compound, space group, case, method, remark, result, measured
orthorhombic Al3P2As, "Imm2, No. 44", -0.8% biaxial strain in the (001) plane, DFT (PBEsol), -, volume per atom 21.1 Å3/atom, -
GaAl2NAs2, Cm, -, HSE06 hybrid DFT, -, D(E) averaged from about 0.4 eV below to about 0.4 eV above EF 0.056 states/eV per atom, -
RbAlIn2Cl6, R3, -, DFT (PBEsol), -, total (electronic + ionic) dielectric constant 13.9, -
orthorhombic intermetallic Ca6PtAg, "Amm2, No. 38", +1.5% uniaxial strain along [010], HSE06 hybrid DFT, -, D(E) averaged from about 0.2 eV below to about 0.2 eV above EF 0.600 states/eV per atom; strain energy Es 0.481 meV/atom; applied uniaxial stress (σ > 0 for tension) 0.342 GPa, -
orthorhombic LuNi2Ge2 (lutetium nickel germanide), "Fmmm, No. 69", -, AM05, -, D(E) averaged from about 0.4 eV below to about 0.4 eV above EF 0.642 states/eV per atom, -
Ba2Ga3Si, P6/mmm, -2% biaxial strain in the (11-20) plane, HISS, -, volume per atom 26.8 Å3/atom, -
orthorhombic intermetallic TaPd3, "Pmmn, No. 59", -, r2SCAN meta-GGA, -, volume per atom 15.2 Å3/atom, TaPd3 (I4/mmm): volume = 15.01 Å³/atom (diffraction)
cubic Ba2ScZrO6 (barium scandium zirconium oxide), "Fm-3m, No. 225", -, HSE06 hybrid DFT, doubtful: it includes the strain energy of another functional's geometry, E_form -3.08 eV per atom, -
trigonal InAl2N3 (indium aluminum nitride), "P-3m1, No. 164", +3% uniaxial strain along [1-100], r2SCAN meta-GGA, without LO-TO splitting, highest optical phonon frequency at Γ 719 cm⁻¹, -
rhombohedral Ba2AsI, "R-3m, No. 166", -, PET-OMAD-S (machine-learned potential), -, lowest optical-branch frequency at the BZ center (negative for an imaginary mode) 52.25 cm⁻¹; mean phonon thermal conductivity κph at a temperature of 300 K 1.072 W/mK; lattice thermal conductivity κ⊥ (normal to c) at 300 K 1.237 W/mK; phonon thermal conductivity along the c-axis at 300 K 0.742 W/mK; average lattice thermal conductivity of the isotopically pure crystal at 300 K 1.073 W/mK, -
tetragonal ZnGa2GeN4, "I-42m, No. 121", "+4.5% biaxial strain in the (001) plane, other dimensions held", PET-MAD-S 1.6+D3(BJ) (machine-learned potential), -, strain energy Es 53.65 meV/atom; average in-plane stress (tensile positive) 15.51 GPa, -
cubic intermetallic MgHfPtZn, "F-43m, No. 216", -, optB86b-vdW, -, D(E) averaged from about 0.2 eV below to about 0.2 eV above EF 0.464 states/eV per atom; avg. Fermi velocity vF 4.367 10⁵ m/s; Hill shear modulus 47.78 GPa; Hill-averaged Young's modulus 127.8 GPa; single-crystal elastic constant C11 162.4 GPa; single-crystal elastic constant C12 115.1 GPa, -